Calculated properties

Mg<sub>4</sub>SnSe<sub>5</sub> (#166), applied [0001]–[11-20] shear of +2.25% by hybrid DFT (HSE06) (remark: doubtful) => electron effective mass 0.27 m_e
CaCoRh<sub>4</sub>P<sub>2</sub> (#71) by hybrid DFT (HSE06) => calculated band gap 0.00 eV
Hf<sub>4</sub>SnS<sub>4</sub>Se<sub>6</sub> (#156) by hybrid DFT (HSE06) => calculated band gap 1.02 eV
CuCrTe2 (R-3m) by TM => magnetic moment 0.75 μB/atom
In<sub>2</sub>Ti<sub>2</sub>Al<sub>3</sub>Sb<sub>7</sub> (#160) by DFT (r2SCAN) => magnetic moment 0.16 μB/atom
NpCl<sub>3</sub> (#176), +1.5% uniaxial strain parallel to [0001] by MS0 => volume 25.1 Å³/atom [measured: unstrained NpCl3 (P63/m): volume = 25.36 Å³/atom (diffraction)]
InGaAsSb (P4/mmm) by DFT (LDA) => density of states within about 0.2 eV of the Fermi level 0.529 states/eV per atom, mean Fermi velocity 8.547 10⁵ m/s
ZrPdSi (#62), (001)-plane biaxial strain: +3% by PET-MAD-S 1.6 (machine-learned potential) => energy relative to the unstrained cell 24.62 meV/atom, mean in-plane stress, positive in tension 7.777 GPa
Ti<sub>6</sub>In<sub>2</sub>O (#164), initial space group C2/m by MS0 => density of states within about 0.2 eV of the Fermi level 0.954 states/eV per atom, energy relative to the P-3m1 structure 0.00 meV/atom
Rh<sub>4</sub>CuAl<sub>5</sub> (#123), (001)-plane biaxial strain: -2.4% by SOGGA11 => volume 13.2 Å³/atom
Ca2LaTaO6 (R-3) by DFT-PBEsol => hole mass (harmonic mean over directions) 2.768 m_e, shear modulus (Hill average) 63.47 GPa, Young's modulus (Hill average) 164.4 GPa, elastic constant C11 248.2 GPa, elastic constant C12 115.0 GPa
ScTaO<sub>4</sub> (#65) by rSCAN => calculated smallest direct gap 3.064 eV
AgSO3 (P21/m) by DFT-PBEsol => bulk modulus 48 GPa
Ge2SeTe, sheet, +1.5% uniaxial strain along a shortest lattice vector by evGW0@r2SCAN => calculated band gap 1.02 eV
ErSnO (#129) by DFT (r2SCAN) => volume 19.9 Å³/atom
C<sub>16</sub>H<sub>16</sub>N<sub>2</sub>Te<sub>4</sub> (#2) by HSE06+D3(BJ) => electron effective mass 1.17 m_e